{"formula": "Cs2OsZnC6N6", "sg": "Fm-3m", "xc": "PBEsol", "volume [Å³ per atom]": 18.4}
{"formula": "CrB-type NbB", "sg": "Cmcm", "case": "+4.5% biaxial strain in the (010) plane", "xc": "r²SCAN+SOC", "volume [Å³ per atom]": 12.3, "measured": "unstrained NbB (Cmcm): volume 11.39 Å³/atom (diffraction)"}
{"formula": "FeCuAl", "sg": "P4/nmm", "xc": "HSE06", "volume [Å³ per atom]": 12.9}
{"formula": "Pb5SeTe4", "sg": "C2/m", "case": "biaxial ε_∥ = +3%, (010) plane", "xc": "GFN1-xTB (tight binding)", "volume [Å³ per atom]": 30.2}